Crystal & Space group & measured & Theory & Remark & Result \\
\hline
tetragonal Ag$_{2}$Ca$_{3}$ & P4/mbm & - & DFT (r2SCAN) & - & interband ε2 (3 eV) 2.4; interband ε2 (5 eV) 2.7 \\
monoclinic Hg$_{7}$P$_{6}$Br$_{4}$ & P2$_{1}$/c & - & DFT (r2SCAN) & - & bulk over shear modulus 2.05; longitudinal sound speed 2.83 km/s; transverse sound speed 1.54 km/s; mean sound speed 1.72 km/s; Debye temperature 173 K; minimum lattice thermal conductivity 0.38 W/(m K) \\
hexagonal AlTi$_{4}$MgN$_{2}$ & P$\bar{6}$m2 & - & DFT (r2SCAN) & - & states at the Fermi level 0.50 per eV per atom \\
orthorhombic Cr$_{2}$ScYB$_{8}$ & Pmc2$_{1}$ & - & DFT (r2SCAN) & metallic, and in good metals electrons carry most of the heat & bulk over shear modulus 0.99; longitudinal sound speed 10.2 km/s; transverse sound speed 6.67 km/s; mean sound speed 7.31 km/s; Debye temperature 1030 K; minimum lattice thermal conductivity 2.9 W/(m K) \\
tetragonal Sr$_{2}$Ge$_{2}$Bi & P4/mbm & - & r2SCAN+rVV10 & - & interband ε2 (0.5 eV) 21; interband ε2 (0.75 eV) 15; interband ε2 (1 eV) 18; interband ε2 (1.25 eV) 24; interband ε2 (1.5 eV) 27; interband ε2 (2 eV) 21 \\
Th(AsO4)Cl & C2/m & - & DFT (r2SCAN) & - & shear modulus 28.3 GPa; Young's modulus 77.2 GPa; Poisson ratio 0.36; density 5.60 g/cm³; hydrostatic bulk modulus 93.0 GPa; universal anisotropy index 4.1 \\
orthorhombic Cu$_{4}$Mg$_{9}$Y$_{11}$ & Cmmm & - & DFT (r2SCAN) & - & states at the Fermi level 0.83 per eV per atom \\
monoclinic TiZr$_{2}$Te$_{6}$ & C2/m & - & r2SCAN+rVV10 & - & elastic constant (C46) 8.9 GPa \\
monoclinic PuBa$_{2}$Cs$_{3}$O$_{6}$ & C2/m & - & hybrid DFT (HSE06) & - & calculated band gap 3.08 eV \\
tetragonal BiZrCa & P4/nmm & - & r2SCAN+rVV10 & - & states at the Fermi level per eV per atom of its element (Ca 3d) 0.057; states at the Fermi level per eV per atom of its element (Zr 4d) 0.67; states at the Fermi level per eV per atom of its element (Bi 6s) 0.002; states at the Fermi level per eV per atom of its element (Bi 6p) 0.026 \\
alpha-zirconium phosphate (Zr(HPO$_{4}$)$_{2}$·H$_{2}$O) & - & - & r2SCAN+rVV10 shifted to the HSE06 gap & - & onset of direct absorption at 1 per μm 6.90 eV; calculated onset above band gap 0.06 eV; onset of direct absorption at 10 per μm 7.01 eV; direct absorption at 589 nm 0.00 per μm; efficiency of an ideal solar cell 0.5 μm thick by direct absorption 0.0 % \\
NpGa2 & P6/mmm & ordered moment 2.39 μB (for Np, Mössbauer spectroscopy and magnetization) & DFT (r2SCAN) & - & largest spin moment within a sphere 3.86 μB \\
Y3Pd3Al & Cmcm & - & DFT (r2SCAN) & - & permittivity at 633 nm (ε1) -9.0; permittivity at 633 nm (ε2) 12 \\
La8S11 & Cmcm & - & r2SCAN+rVV10 & - & electrons per atom (filled shells, La 5d) 1.8; electrons per atom (filled shells, La 4f) 0.2; band centre from the Fermi level (filled shells, La 4f) -3.42 eV; electrons per atom (filled shells, S 3p) 4.6; band centre from the Fermi level (filled shells, S 3p) -4.02 eV \\
monoclinic FeP$_{2}$O$_{7}$ & Cc & - & r2SCAN+U & - & electrons per atom (filled shells, Fe 3d) 5.6; band centre from the valence band top (filled shells, Fe 3d) -5.57 eV; electrons per atom (filled shells, P 3p) 1.1; band centre from the valence band top (filled shells, P 3p) -5.23 eV; electrons per atom (filled shells, O 2p) 5.0; band centre from the valence band top (filled shells, O 2p) -2.86 eV \\
trigonal ScZnKCl$_{6}$ & P$\bar{3}$1c & - & r2SCAN+rVV10 & - & mean Bader basin volume (K) 21.6 Å³; mean Bader basin volume (Zn) 10.3 Å³; mean Bader basin volume (Sc) 9.6 Å³; mean Bader basin volume (Cl) 32.2 Å³ \\
tetragonal RuMgSbO$_{6}$ & P4$_{2}$nm & - & DFT (r2SCAN) & - & mean Bader charge (Mg) 1.77 e; mean Bader charge (Ru) 2.22 e; mean Bader charge (Sb) 3.09 e; mean Bader charge (O) -1.18 e \\
orthorhombic CoFe$_{3}$Ti$_{4}$ & Pmmm & - & DFT (r2SCAN) & - & reflectance (450 nm) 53 %; reflectance (550 nm) 52 %; reflectance (633 nm) 56 %; reflectance (650 nm) 56 % \\
monoclinic Zn$_{3}$Pd$_{6}$Mn & P2$_{1}$/m & - & DFT (r2SCAN) & - & mean Bader basin volume (Mn) 11.5 Å³; mean Bader basin volume (Pd) 16.5 Å³; mean Bader basin volume (Zn) 11.0 Å³ \\
tetragonal Ga$_{3}$Ni$_{4}$Y$_{2}$Si & P$\bar{4}$m2 & - & DFT (r2SCAN) & - & electrons per atom (filled shells, Ga 4p) 2.5; band centre from the Fermi level (filled shells, Ga 4p) -2.92 eV; electrons per atom (filled shells, Si 3p) 3.0; band centre from the Fermi level (filled shells, Si 3p) -3.60 eV \\
tetragonal AgCrSc$_{2}$C & P4/mmm & - & DFT (r2SCAN) & - & permittivity at 633 nm (ε1) 3.4; permittivity at 633 nm (ε2) 13 \\
hexagonal Zn$_{3}$PtIrRhY$_{3}$ & P$\bar{6}$ & - & DFT (r2SCAN) & - & unscreened plasma energy of free electrons 3.71 eV; least unscreened plasma energy over polarisations 3.53 eV; lowest plasmon 13.84 eV; plasmonic quality −ε1/ε2 at 633 nm 0.27; sunlight absorbed by an opaque piece 39 %; daylight through a 10 nm film 27 % \\
monoclinic CrAt$_{2}$ & C2/m & - & r2SCAN+rVV10 & - & sizes of spin moments (with spin-orbit coupling, Cr) 3.81 μB \\
tetragonal Ga$_{2}$ZnRh$_{4}$Sc & P4/mmm & - & DFT (r2SCAN) & - & electrons per atom (filled shells, Sc 3d) 1.8; band centre from the Fermi level (filled shells, Sc 3d) -2.90 eV; electrons per atom (filled shells, Rh 4d) 8.5; band centre from the Fermi level (filled shells, Rh 4d) -2.62 eV; electrons per atom (filled shells, Zn 3d) 10; band centre from the Fermi level (filled shells, Zn 3d) -7.19 eV \\